Calculated properties

* HfTaB<sub>2</sub> (space group P4/mmm), in the HfTaC<sub>2</sub> lattice: r²SCAN (remark: without LO-TO splitting) top optical phonon 721 cm-1
* Ti<sub>3</sub>TaAl<sub>8</sub> (space group Imm2): PET-OMat-S (machine-learned potential) volume 16.0 Å³/atom
* Cs2AgInCl6 double perovskite (space group Fm-3m): MACE-MPA-0 (machine-learned potential) (remark: without LO-TO splitting) top optical phonon 266 cm-1; vs experiment: highest zone-centre phonon = 298 cm⁻¹ (powder, Raman spectroscopy)
* ReMn2AlO6 (space group R3): PBE+U net moment 0.80 μB/atom
* NbTiSiGe (space group Pm), in the ZrTiSiGe lattice: LDA mean distance to the nearest neighbour 2.565 Å, mean distance from the Nb site to its 7 nearest neighbours 2.706 Å
* Ge<sub>3</sub>C (space group P3m1): GFN1-xTB (tight binding) volume 18.6 Å³/atom
* PbSi5C3Ge3 (space group Pm): GGA-PBEsol calculated band gap 0.00 eV
* Gd2SeP (space group R-3m): GGA-PBE (remark: doubtful) density of states within about 0.2 eV of the Fermi level 0.524 states/eV per atom
* Ba<sub>2</sub>SrHfTi<sub>2</sub>O<sub>9</sub> (space group Cmmm), -1% isotropic strain within the (001) plane: r²SCAN longest distance from Sr to its first shell of neighbours 2.828 Å, strain normal to the (001) plane 0.629 %
* Sr2PbZrO6 (space group P4/mmm), at 1.5 GPa: GGA-PBEsol volume 14.4 Å³/atom
* TaW2MoN4 (space group P-3m1), -1.6% biaxial strain in the (0001) plane: r²SCAN (remark: doubtful) energy relative to the unstrained cell 12.62 meV/atom
* Ti<sub>3</sub>NbCo<sub>12</sub> (space group Cmmm), under 10 GPa: GGA-PBEsol lattice constant a 6.982 Å, lattice constant b 9.888 Å, lattice constant c 4.942 Å, density 9.187 g/cm³, mean distance to the nearest neighbour 2.452 Å, shortest distance from Co to its first shell of neighbours 2.449 Å